CsLa3Ir3Si10 in #38; r2SCAN meta-GGA; formation enthalpy: -0.8 eV per atom
chalcopyrite CaGeN2; HSE06 hybrid DFT; formation enthalpy: -0.7 eV per atom
Mg2Ga2Se3S2 in P-3m1; HSE06+D3; formation enthalpy: -1.1 eV per atom
K6Ir2O9 in #59; r2SCANh; formation enthalpy: -1.3 eV per atom
Y2Bi12ScIrO24 in #148; r2SCAN meta-GGA; formation enthalpy: -1.7 eV per atom
Zn24Be7SnTe32 in #215; HSEsol; formation enthalpy: -0.5 eV per atom
YNiTl in #51; r2SCAN meta-GGA; formation enthalpy: -0.4 eV per atom
CaIrSn2 in #71; rev-vdW-DF2; formation enthalpy: -0.5 eV per atom
InGaO3 II; r2SCAN meta-GGA; formation enthalpy: -2.0 eV per atom
Y3Ge2Sb in Pmmn; r2SCAN meta-GGA; formation enthalpy: -1.1 eV per atom
HgF2·H2O in P21/m; r2SCAN+rVV10; formation enthalpy: -1.3 eV per atom
ThGa2 in P6/mmm, no spin; r2SCAN+rVV10; formation enthalpy: -0.7 eV per atom; vs experimental value: ThGa2 (I41/amd): formation enthalpy = -165.3 kJ/mol (298.15 K, high-temperature gallium solution calorimetry)